BaBS3 (#1) was studied in r2SCAN+rVV10, where its mean atomic volume equals 25.0 A^3/atom.
Within DFT-r2SCAN, Eu5Ge3 (#140) is found to have a mean atomic volume of 28.9 A^3/atom.
Within r2SCAN+rVV10, Rb3I2Br (Immm) is found to have a mean atomic volume of 45.8 A^3/atom.
Within r2SCAN+rVV10, Ag6I5Cl (#156) is found to have a mean atomic volume of 30.5 A^3/atom.
Within DFT-r2SCAN, NaTlGeO4 (#62) is found to have a mean atomic volume of 13.6 A^3/atom.
Within r2SCAN+rVV10, C30H22N2 (#2) is found to have a mean atomic volume of 9.2 A^3/atom.
Au3Zn (I4/mmm) was studied in DFT-r2SCAN, where its mean atomic volume equals 16.6 A^3/atom. Measurements on Au3Zn (Cmce) find a volume of 16.26 Å³/atom (diffraction).
Rb5GaI6 (#12) was studied in r2SCAN+rVV10, where its mean atomic volume equals 46.2 A^3/atom.
Within DFT-r2SCAN, RaGdF5 (C2/c) is found to have a mean atomic volume of 16.1 A^3/atom.
Sr2PbCdCl8 (#10) was studied in r2SCAN+rVV10, where its mean atomic volume equals 29.7 A^3/atom.
Within DFT-r2SCAN, Sr2CdUO6 (P21/c) is found to have a mean atomic volume of 15.0 A^3/atom.
Mg5Pt4Sn (#123) was studied in DFT-r2SCAN, where its mean atomic volume equals 17.0 A^3/atom.